tetragonal strontium magnesium molybdate by r²SCAN → volume per atom 12.3 Å³ per atom [measured: Sr2MgMoO6 (P-1): volume = 12.29 Å³/atom (diffraction)]
Cu2Pd (space group C2/m), P = 8 GPa by r2SCAN+D3(BJ) → volume per atom 11.9 Å³ per atom